When As₂BiMn (Fd3̄m, no. 227) is calculated with r²SCAN, the magnetic moment is 1.01 μB per atom.
We ran r2SCAN+rVV10 on As₃Cd₄Cs (P4/mmm, no. 123) and found that its G-modulus is 18 GPa and its Young modulus is 47 GPa.
When CeCs₂F₆Na (Fm3̄m, no. 225) is calculated with HSE, the magnetic moment is 0.10 μB per atom.
We ran r2SCAN+D3 on H₆MgO₆Si (R3, no. 146) and found that its theoretical direct band gap is 6.40 eV.
When Cl₆La₃Sr₄Te₄ (R3̄m, no. 166) is calculated with r²SCAN, the atomic volume is 31.6 A^3/atom.
When BiCl3 (Pnma) is calculated with GGA-PBE, the magnetic moment is 0.00 μB per atom.
We ran r²SCAN on La₄Mn₃O₁₂ (P1̄, no. 2) and found that its ΔE_f is -2.95 eV/atom.
We ran GGA-PBE on RhSc₃Y (Pbcm, no. 57) and found that its theoretical density is 4.54 g/cc, its formation energy ΔE_cp relative to the most competing phases is 29 meV atom⁻¹, its cohesive energy per atom is 4.85 eV/atom and its density of states at the Fermi energy is 1.34 per eV per atom.
When Co (P-3m1) is calculated with GGA-PBE, the atomic volume is 10.9 A^3/atom. Measurements on Co (Fm-3m) find a volume of 11.17 Å³/atom (diffraction).
We ran HSE on BBaF₂GaO₃ (P6₃/m, no. 176) and found that its theoretical band-gap energy is 7.22 eV.
When CuO₄Y₂ (I4/mmm, no. 139) is calculated with r²SCAN, the theoretical density is 5.90 g/cc and the cohesive energy per atom is 6.31 eV/atom.
We ran r²SCAN on Ba₂OTe (P4/nmm, no. 129) and found that its theoretical density is 5.37 g/cc, its formation energy ΔE_cp relative to the most competing phases is -46 meV atom⁻¹ and its cohesive energy per atom is 4.78 eV/atom.
When CoH₆Ti (F4̄3m, no. 216) is calculated with GGA-PBE, the magnetic moment is 0.00 μB per atom.
We ran r²SCAN on CoGa₅Gd₃ (P6̄2m, no. 189) and found that its largest atomic magnetic moment is 7.18 μB, its magnetisation μ_0M is 0.00 T and its abs((N_↑ − N_↓)/(N_↑ + N_↓)) at E_F is 0.0 %.
When Eu3SiO5 (I4/mcm) is calculated with GGA-PBE, the atomic volume is 14.2 A^3/atom.
When In₂MgSe₄ (R3̄m, no. 166) is calculated with r2SCAN+rVV10, the magnetic moment is 0.00 μB per atom.
When AsBH₂ (P2₁3, no. 198) (start: r²SCAN) is calculated with G0W0 from r2SCAN, the minimum direct G0W0 band gap (r2SCAN starting point) is 4.80 eV and the E_g,dir − E_g (G0W0 on r2SCAN) is 0.00 eV.
When CrLi₂O₄V (C2/m, no. 12) (start: r²SCAN) is calculated with spin-polarised G0W0 from r2SCAN (with PBE+U's spin-orbit coupling added), the spin–orbit-corrected G₀W₀(r²SCAN) bandgap is 1.40 eV, the CBM exchange splitting Δ_ex (G₀W₀/r²SCAN + SOC) is 0.79 eV and the energy of the lowest unoccupied d level above the conduction band minimum (G0W0 on r2SCAN, with SOC) is 0.00 eV.
When K5Ag3F12 (C2/m) is calculated with r²SCAN, the atomic volume is 16.6 A^3/atom.
When scheelite-type F₄GdLi is calculated with r²SCAN, the atomic volume is 12.4 A^3/atom.
When B3 AlP is calculated with HSEsol, the theoretical direct band gap is 4.19 eV, the theoretical density is 2.37 g/cc and the formation energy ΔE_cp relative to the most competing phases is -523 meV atom⁻¹. When it is measured, the smallest direct gap is 3.62 eV (zincblende, 298 K) and the density is 2.4 g/cm³ (cubic, 300 K).
When O₄Te₃U₄ (I4/mmm, no. 139) is calculated with r²SCAN, the atomic volume is 21.2 A^3/atom.
We ran r2SCAN+rVV10 on Cl₂H₈MnN₄ (C2/m, no. 12) and found that its theoretical density is 2.19 g/cc, its formation energy ΔE_cp relative to the most competing phases is 145 meV atom⁻¹ and its cohesive energy per atom is 3.45 eV/atom.
We ran r²SCAN on N₂Sr₃Te (P4/mmm, no. 123) and found that its ΔE_f is -1.02 eV/atom.